Simulation summary

Task: estimate the TASK result for KGaSnSe4 (I222) (based on the r²SCAN-rVV10 crystal structure).
Answer: calculated band gap 2.54 eV
Experimentally, KGaSnSe4 (β, monoclinic) has a band gap of 1.73 eV (composition K0.996Ga1.038Sn0.963Se4).

Q: What does BLYP give for fluorite-type AuIn2?
A: The lattice constant a is 6.940 Å.
When AuIn2 (Fm-3m) is measured, a = 6.51 Å (CaF2 type).

Q: What does vdW-DF2 give for alpha-Co (P6_3/mmc)?
A: The elastic constant C33 is 332 GPa, the elastic constant C44 is 76.0 GPa and the elastic constant C66 is 73.5 GPa.
When Co (P63/mmc) is measured, the C33 is 358.1 GPa (hcp), the C44 is 75.5 GPa (hcp, single crystal) and the C66 is 71 GPa (hcp, 298 K).

Q: What does BLYP give for rutile MnF2?
A: The longitudinal speed of sound is 5.62 km/s, the transverse speed of sound is 2.72 km/s and the Debye temperature is 371 K.
As measured, it has a longitudinal speed of sound of 5.71 km/s (rutile, polycrystal), a transverse speed of sound of 2.764 km/s (rutile, 293 K, Hill average of single-crystal constants, pulse ultrasonic) and a Debye temperature of 397.6 K (rutile, 298 K, from elastic constants, from Hill average sound velocities at room temperature, resonance).

Q: What does PBE+D3 give for Dy-211 (BaDy2CuO5)?
A: The lattice constant a is 12.149 Å, the lattice constant b is 5.657 Å and the lattice constant c is 7.147 Å.
In the lab, it shows a = 12.248, b = 5.66, c = 7.173 Å (diffraction, on the paper's own axes).

Q: What does HSEsol give for calcite-type MnCO3?
A: The bulk modulus is 116 GPa.
In the lab, it shows a bulk modulus of 107 GPa.

Q: What does LAK give for TiCl4 (P2_1/c)?
A: The formation energy is -1.93 eV per atom.

Task: estimate the DFT-r2SCAN result for pyrite-type OsS2 (Pa-3).
Answer: formation energy -0.49 eV per atom
Experimentally, OsS2 (Pa-3) has a formation enthalpy of -34.9 kcal/mol (298 K).

Task: estimate the vdW-DF3-opt2 result for wurtzite MgTe (P63mc).
Answer: lattice constant a 4.582 Å and lattice constant c 7.440 Å
In experiments on it, a = 4.54, c = 7.39 Å (wurtzite, 298 K).

Task: estimate the PBE+D3 result for CsLiSO4 (Pnma).
Answer: formation energy -1.97 eV per atom

Q: What does r2SCANh give for ReCl3 (R-3m)?
A: The calculated least direct gap is 1.70 eV.

Q: What does DFT-PBE give for orthorhombic LaFeO3 (Pnma)?
A: The formation energy is -2.40 eV per atom.
Experiment gives it a formation enthalpy of -1374 kJ/mol (298 K).

Task: estimate the PBE+D3 result for spinel MgCr2O4.
Answer: volume 10.3 Å³ per atom
As measured, MgCr2O4 (Fd-3m) has a volume of 10.33 Å³/atom (diffraction).

Task: estimate the r2SCAN+D3 result for YBCO (Ba2YCu3O7) (remark: the same as without the splitting, since it is a metal in r²SCAN+D3).
Answer: highest phonon at Γ with LO-TO splitting 587 cm⁻¹

Q: What does HSEsol give for monoclinic HfO2 (P21/c)?
A: The calculated band gap is 5.64 eV.
Experiment gives HfO2 (P21/c) a band gap of 5.8 eV (monoclinic).

Task: estimate the G0W0 from PBE result for antifluorite Na2Te (based on the r²SCAN-rVV10 crystal structure).
Answer: calculated least direct gap 3.64 eV